Computed values

Measurements on unstrained CaCN2 (R-3m) find a highest zone-centre phonon of 2031 cm⁻¹ (powder, IR absorption). PBE predicts that CaCN2 [R-3m] (uniaxial [11-20] strain of +1.2%) (remark: without LO-TO splitting) has a highest zone-center phonon of 2047 cm-1.
As measured, unstrained GaP (F-43m) has a highest zone-centre phonon of 364.2 cm⁻¹ (far-infrared ellipsometry). PBEsol predicts that hexagonal GaP (biaxial ε∥ = -0.75%, (0001) plane) (remark: without LO-TO splitting) has a highest zone-center phonon of 369 cm-1.
PET-OMAD-S (machine-learned potential) predicts that Bi5As3 [R3m] (remark: without LO-TO splitting) has a highest zone-center phonon of 147 cm-1.
SevenNet-0 (machine-learned potential) predicts that a 2D sheet of InGaSSe (biaxially strained in plane by +0.75%) (remark: without LO-TO splitting) has a highest zone-center phonon of 262 cm-1.
As measured, NbP (non-centrosymmetric body-centred tetragonal (NbAs type), I41md) at ambient pressure has a highest zone-centre phonon of 389.2 cm⁻¹ (single crystal, 300 K, polarized micro-Raman). PBE gives NbP [I41md] (at a pressure of 7.5 GPa) (remark: without LO-TO splitting) a highest zone-center phonon of 399 cm-1.
PET-OMat-S (machine-learned potential) predicts that L10 PdPt (remark: without LO-TO splitting) has a highest zone-center phonon of 200 cm-1.
MACE-MPA-0 (machine-learned potential) gives TiHf2TaSi4 [Pmmm] (remark: without LO-TO splitting) a highest zone-center phonon of 370 cm-1.
In the lab, LiCl (Fm-3m) shows a highest zone-centre phonon of 201 cm⁻¹ (film, far-infrared transmission). r2SCAN predicts that B1 LiCl (biaxial ε∥ = -1%, (001) plane) (remark: without LO-TO splitting) has a highest zone-center phonon of 216 cm-1.
rev-vdW-DF2 predicts that rock-salt VC [Fm-3m] (remark: without LO-TO splitting) has a highest zone-center phonon of 554 cm-1.
SCAN gives Al4AsSb3 [I-42m] (remark: without LO-TO splitting) a highest zone-center phonon of 356 cm-1.
PET-OMat-S (machine-learned potential) gives VSnS4 [Cmmm] (remark: without LO-TO splitting) a highest zone-center phonon of 356 cm-1.
PBE gives fluorite-type NiSi2 (uniaxial [111] strain of -2%) (remark: without LO-TO splitting) a highest zone-center phonon of 331 cm-1.
PBEsol gives a sheet of GeSe (remark: without LO-TO splitting) a highest zone-center phonon of 239 cm-1.
Experiment gives unstrained CsH2PO4 (P21) a highest zone-centre phonon of 2680 cm⁻¹ (80 K, Raman). PBEsol predicts that CsH2PO4 [P21/m] (uniaxial [001] strain of -4.5%) (remark: doubtful: two programs disagree under PBEsol; without LO-TO splitting) has a highest zone-center phonon of 2498 cm-1.
In experiments on Si0.75Ge0.25 (diamond-type random alloy, Fd-3m), the highest zone-centre phonon is 502 cm⁻¹ (film, 300 K, Raman scattering). PBEsol predicts that GeSi3 [P3m1] (at 2 GPa) (remark: without LO-TO splitting) has a highest zone-center phonon of 502 cm-1.
MACE-MPA-0 (machine-learned potential) gives LiLaIn6 [P4/mmm] (uniaxial [110] strain of +2%) (remark: without LO-TO splitting) a highest zone-center phonon of 217 cm-1.
PBE predicts that RhCuAl2 [P2/m] (remark: without LO-TO splitting) has a highest zone-center phonon of 356 cm-1.
SevenNet-0 (machine-learned potential) predicts that PbRu3O8 [Cmmm] (remark: without LO-TO splitting) has a highest zone-center phonon of 602 cm-1.
PBE gives HfZrN2 [P-6m2] (uniaxial [0001] strain of +2.4%) (remark: without LO-TO splitting) a highest zone-center phonon of 589 cm-1.
SevenNet-l3i5 (machine-learned potential) predicts that antiperovskite Ca3SnO [Pm-3m] (+4.5% shear strain between [001] and [110]) (remark: without LO-TO splitting) has a highest zone-center phonon of 284 cm-1.
PET-MAD-S 1.6 (machine-learned potential) gives CdRuP2 [R3m] (remark: without LO-TO splitting) a highest zone-center phonon of 434 cm-1.
PBEsol predicts that Nb4C3Si [P63/mmc] (remark: without LO-TO splitting) has a highest zone-center phonon of 651 cm-1.
PBE predicts that MgTaO3 [Pm-3m] (remark: without LO-TO splitting) has a highest zone-center phonon of 616 cm-1.
PET-OMAD-S (machine-learned potential) predicts that SrHfCu8Ge2 [Cmmm] (remark: without LO-TO splitting) has a highest zone-center phonon of 311 cm-1.
GFN1-xTB (tight binding) gives Ga3AlAs4 [P3m1] (uniaxial [0001] strain of +0.75%) (remark: without LO-TO splitting) a highest zone-center phonon of 324 cm-1.
As measured, ZrSiS (P4/nmm) has a highest zone-centre phonon of 347 cm⁻¹ (tetragonal PbFCl-type, single crystal, 300 K, Raman spectroscopy). revPBE gives ZrSiS [P4/nmm] (remark: without LO-TO splitting) a highest zone-center phonon of 345 cm-1.
As measured, GaSb (F-43m) has a highest zone-centre phonon of 226 cm⁻¹ (by Raman scattering, on a bulk sample). PBEsol predicts that zinc-blende GaSb [F-43m] (remark: without LO-TO splitting) has a highest zone-center phonon of 219 cm-1.
LDA gives RbPbI3 [Pm-3m] (at 2 GPa) (remark: without LO-TO splitting) a highest zone-center phonon of 136 cm-1.
PET-OMat-S (machine-learned potential) gives Hg2Zn2S3Se [P3m1] (remark: without LO-TO splitting) a highest zone-center phonon of 307 cm-1.
SevenNet-0 (machine-learned potential) predicts that TaInO2 [P-6m2] (remark: without LO-TO splitting) has a highest zone-center phonon of 608 cm-1.
PBE+D3(BJ) predicts that WMoSe4 [P-6m2] (remark: without LO-TO splitting) has a highest zone-center phonon of 349 cm-1.
MACE-MPA-0 (machine-learned potential) predicts that BaMgGa4 [Pmmm] (remark: without LO-TO splitting) has a highest zone-center phonon of 244 cm-1.